Experiment gives unstrained Pb2Ti4O9F2 (C2/m) an optical gap of 3.0 eV (at an unstated temperature, by diffuse reflectance spectroscopy). DFT (r2SCAN) predicts that monoclinic Pb₂Ti₄O₉F₂ in C2/m (-1% biaxial strain in the (010) plane) has a calculated band-gap energy of 2.70 eV.